Computed values

perovskite VYO₃ [Pnma, #62] by r2SCAN+DMFT on the frontier bands at 600 K, paramagnetic → gap of the paramagnet by DMFT on the frontier bands 1.68 eV, lasting local moment by DMFT on the frontier bands 2 μB [experiment: band gap 1.6 eV (orthorhombic distorted perovskite, single crystal, spectroscopic ellipsometry)]